HSE06@PBE run on WIn6O12 (R-3), -1% uniaxial strain along [11-20] finished: calculated min. direct gap = 3.663 eV
DFT-PBEsol run on LuYLa2O6 (Pm) finished: calculated min. direct gap = 3.930 eV
HSE06@PBE run on fluorite-type silica (Fm-3m) finished: calculated min. direct gap = 3.569 eV; vs observed: SiO2 (P42/mnm): optical gap 8.75 eV (single crystal, 290 K, optical absorption threshold)
DFT-PBEsol run on Zn2PBr, isolated sheet, -0.75% uniaxial strain along a shortest lattice vector finished: calculated min. direct gap = 0.198 eV
DFT (LDA) run on Ti2Si3C5 (P3m1), +1% uniaxial strain along [0001] finished: calculated min. direct gap = 1.104 eV
GW (G0W0 from PBE) run on Al2GaN3 (P3m1) finished: calculated min. direct gap = 4.214 eV; vs observed: Al2GaN3 (alloy, P63mc): band gap 4.87 eV (film, optical transmittance and reflectance)
PW91 run on θ-aluminum oxide, +1% biaxial strain in the (001) plane finished: calculated min. direct gap = 4.465 eV; vs observed: unstrained Al2O3 (α, R-3c): band gap 8.8 eV (300 K)
rSCAN run on ordered Ge0.25Si0.75C (P3m1), at 10 GPa finished: calculated min. direct gap = 3.036 eV